Simulation summary

When Mn2Co3Pd3 [P-4m2] is calculated with DFT (PBE) (remark: doubtful), the magnetic moment is 1.63 μB per atom.

When orthorhombic BaTiO3 (+1% (001) biaxial strain) is calculated with DFT-LDA, the energy relative to the unstrained cell is 2.647 meV/atom and the mean in-plane stress, positive in tension is 3.625 GPa.

We ran WC on orthorhombic PtSi [Pnma] (at 6 GPa) and found that its density of states within about 0.2 eV of the Fermi level is 0.226 states/eV per atom.

We ran DFT (PBE) on tungsten molybdenum nitride (WMoN2) [P-3m1, No. 164] (remark: doubtful: it includes the strain energy of another functional's geometry) and found that its energy relative to the Cm order is 12.82 meV/atom.

When molybdenum indium telluride (Mo3InTe3) [P63/m, No. 176] (-1% [11-20] uniaxial strain) is calculated with DFT (PBE), the lowest optical phonon at the zone centre (negative if imaginary) is 29.84 cm⁻¹.

We ran DFT (PBEsol) on cesium rubidium iodide (Cs2RbI3) [I4/mmm, No. 139] and found that its formation energy is -1.88 eV per atom.

We ran DFT (PBEsol) on MgCu2 Laves phase (remark: without LO-TO splitting) and found that its highest zone-center phonon is 314 cm⁻¹.

We ran CHGNet 0.3.0 (machine-learned potential) on a sheet of VCrCl6 (+3% biaxial strain in its plane) and found that its energy relative to the unstrained cell is 5.815 meV/atom and its mean in-plane stress, positive in tension is 0.813 N/m.

When Ge1 I4 [P-43m, No. 215] (fixed SnI4 cell) is calculated with r2SCAN+D3(BJ), the mean distance to the nearest neighbour is 2.517 Å and the mean distance from the Ge site to its 4 nearest neighbours is 2.517 Å.

We ran rev-vdW-DF2 on WMoO6 [Pm] (-1% biaxial strain in the (001) plane) and found that its calculated band gap is 1.21 eV.

We ran HSE06@PBE on orthorhombic perovskite BaZrS3 (-1.5% (010) biaxial strain) and found that its calculated band gap is 2.04 eV. When unstrained BaZrS3 (Pnma) is measured, the band gap is 1.78 eV (powder, diffuse reflectance).

We ran r2SCAN+rVV10 on NbTiMo2Si8 [Pm] (remark: doubtful: it includes the strain energy of another functional's geometry) and found that its formation energy is -0.28 eV per atom.

When scandium ruthenium bismuth oxide (Sc2RuBiO6) [R3, No. 146] (+1.5% (0001) biaxial strain) is calculated with DFT (PBE), the lattice constant a is 5.560 Å, the lattice constant c is 14.47 Å, the density is 6.378 g/cm³, the mean distance to the nearest neighbour is 2.093 Å, the shortest distance from Sc to its first shell of neighbours is 2.076 Å and the longest distance from Sc to its first shell of neighbours is 2.254 Å.

We ran GLLB-SC on Ge1 Hf1 O8 Si2 [Imm2, No. 44] (-1% (001) biaxial strain) and found that its hole mass (harmonic mean over directions) is 1.651 m_e.

When Ge3Si [P3m1] is calculated with LAK, the calculated smallest direct gap is 0.532 eV.

We ran rSCAN on cadmium sodium oxide (CdNaO2) [P4/mmm, No. 123] and found that its volume is 12.1 Å³ per atom.

When aluminum nitride (AlN) [Fm-3m, No. 225] is calculated with DFT (PBE), the volume is 8.5 Å³ per atom. Experiment gives AlN (P63mc) a volume of 10.43 Å³/atom (diffraction).

We ran r2SCAN meta-GGA on lithium cadmium tin sulfide (Li2CdSnS4) [Pmn21, No. 31] (+1.2% (001) biaxial strain) and found that its energy relative to the unstrained cell is 1.578 meV/atom and its mean in-plane stress, positive in tension is 0.905 GPa.

When intermetallic FePt [R-3m, No. 166] is calculated with DFT (PBEsol), the magnetic moment is 1.57 μB per atom. Experimentally, FePt (P4/mmm) has a saturation moment per atom of 1.7 μB (magnetization).

We ran PET-MAD-S 1.6+D3(BJ) (machine-learned potential) on SnPI [Cm] (+2.25% shear strain between [010] and [001]) and found that its energy relative to the unstrained cell is 0.869 meV/atom and its shear stress is 0.430 GPa.

We ran DFT (PBE) on silver indium gallium sulfide (Ag2InGaS4) [I-4, No. 82] (-2.4% [001] uniaxial strain) and found that its energy relative to the unstrained cell is 1.269 meV/atom and its uniaxial stress, positive in tension is -0.671 GPa.

When wurtzite BN (+3% [11-20] uniaxial strain) is calculated with r2SCAN+D4, the volume is 6.0 Å³ per atom. In experiments on unstrained BN (F-43m), the volume is 5.91 Å³/atom (diffraction).

When nickel nitride (Ni3N) [P6322, No. 182] is calculated with PBE+rVV10L, the density of states within about 0.2 eV of the Fermi level is 0.588 states/eV per atom.

We ran r2SCAN meta-GGA on rock-salt ZrN (+2.25% [001] uniaxial strain) and found that its density of states within about 0.2 eV of the Fermi level is 0.324 states/eV per atom and its mean Fermi velocity is 10.33 10⁵ m/s.